DFT results

1. Na13Ca2U2P3 (space group R-3m, No. 166): r²SCAN volume 35.5 Å^3/atom
2. FeRh2O6 (space group P42/mnm): r²SCAN volume 9.8 Å^3/atom
3. FeSbTe (space group P21/c, No. 14): r²SCAN volume 20.5 Å^3/atom
4. KCuZnTe2 (space group Cccm, No. 66): r²SCAN volume 27.6 Å^3/atom
5. LaSb3F12 (space group Cm, No. 8): r2SCAN+D3 volume 14.5 Å^3/atom
6. Mg2RuH6 (space group Fm-3m, No. 225): r2SCAN+rVV10 volume 7.9 Å^3/atom
7. TeOBr2Cl2 (space group P1, No. 1): optB86b-vdW volume 28.3 Å^3/atom
8. cubic Ca3PCl3: GGA-PBE volume 26.6 Å^3/atom [experiment: volume = 26.22 Å³/atom (diffraction)]
9. AgCuO2 (space group R3, No. 146): r²SCAN volume 14.3 Å^3/atom [experiment: AgCuO2 (R-3m): volume = 12.39 Å³/atom (diffraction)]
10. K2RuBr6 (space group C2/m, No. 12): r2SCAN+rVV10 volume 29.4 Å^3/atom
11. Al2O3 (space group C2/m, No. 12): r2SCAN+U volume 9.2 Å^3/atom [experiment: Al2O3 (R-3c): volume = 8.49 Å³/atom (298 K, diffraction)]
12. AgBi3O4Br2 (space group Amm2, No. 38): r2SCANh volume 19.4 Å^3/atom
13. KYSn (space group P4/nmm): r²SCAN volume 39.8 Å^3/atom
14. MnSbS2Br (space group C2/m, No. 12): r2SCAN+rVV10 volume 22.8 Å^3/atom [experiment: volume = 23.38 Å³/atom (diffraction)]
15. WIr (space group Pnma, No. 62): GGA-PBE volume 15.2 Å^3/atom [experiment: WIr (Pmma): volume = 14.78 Å³/atom (diffraction)]
16. Fe7InN2 (space group Fm-3m, No. 225): r²SCAN volume 11.4 Å^3/atom
17. ScWRe2B2 (space group P-62m, No. 189), nonmagnetic calculation: r²SCAN volume 12.4 Å^3/atom
18. NaEuTiO4 (space group Cmcm, No. 63): r²SCAN volume 14.5 Å^3/atom
19. CsCl-type CsI (space group Pm-3m, No. 221): r2SCAN+rVV10 volume 46.7 Å^3/atom [experiment: volume = 47.62 Å³/atom (diffraction)]
20. TaRe (space group Fd-3m): r²SCAN volume 16.1 Å^3/atom
21. GdAg3 (space group I4/mmm, No. 139): r²SCAN volume 20.6 Å^3/atom
22. RbNaV2O6 (space group P-1, No. 2): r²SCAN volume 16.2 Å^3/atom
23. hexagonal YPdAl: GGA-PBEsol volume 19.4 Å^3/atom
24. ScThTe2 (space group P63/mmc): r²SCAN volume 28.8 Å^3/atom